BaSm2Te4 (Pnma): theory against experiment

Volume
- expt.: 36.07 Å³/atom (diffraction)
- calculated, r2SCAN+rVV10: 36.53 Å³/atom
- calculated, r2SCAN meta-GGA: 37.26 Å³/atom